{"formula": "Al₄VNbSc₂Sb₄", "sg": "C222, orthorhombic", "xc": "DFT (PBEsol)", "energy of formation [eV per atom]": -0.27}
{"formula": "cotunnite-type SrH₂", "sg": "Pnma, orthorhombic", "xc": "r2SCAN meta-GGA", "energy of formation [eV per atom]": -0.66, "expt.": "formation enthalpy = -180 kJ/mol (at 298 K)"}
{"formula": "marcasite FeTe₂", "sg": "Pnnm, orthorhombic", "xc": "r2SCAN meta-GGA", "remark": "doubtful: it includes the strain energy of another functional's geometry", "energy of formation [eV per atom]": -0.07, "expt.": "formation enthalpy = -17.2 kcal/mol (298 K)"}
{"formula": "BaSrZr₂O₆ (barium strontium zirconium oxide)", "sg": "Fm3̄m, cubic", "xc": "MACE-MPA-0 (machine-learned potential)", "energy of formation [eV per atom]": -3.36}
{"formula": "ordered AlAs₀.₅Sb₀.₅", "sg": "P3m1, trigonal", "xc": "DFT (PBEsol)", "energy of formation [eV per atom]": -0.23}
{"formula": "Zn₃MgSi₄N₈", "sg": "R3̄m, rhombohedral", "xc": "DFT (PBEsol)", "remark": "doubtful: it includes the strain energy of another functional's geometry", "energy of formation [eV per atom]": -0.87}
{"formula": "Al₃Si (aluminum silicide)", "sg": "P6₃/mmc, hexagonal", "xc": "PBE+D3(BJ)", "energy of formation [eV per atom]": 0.10}
{"formula": "PtP2SnSe6", "sg": "C2", "xc": "DFT-LDA", "remark": "doubtful: it includes the strain energy of another functional's geometry", "energy of formation [eV per atom]": -0.12}